Computed values

crystal, symmetry, case, functional, remark, result, lab value
Sc2RuFe, "P4/mmm, No. 123", -, DFT-HSE06, doubtful, bulk modulus B0 112 GPa, -
CuInSe2 (copper indium diselenide), "P-4m2, No. 115", +1.5% biaxial strain in the (001) plane, DFT-r2SCAN, -, atomic volume 24.8 Å³ per atom, unstrained CuInSe2 (I-42d): volume = 24.29 Å³/atom (diffraction)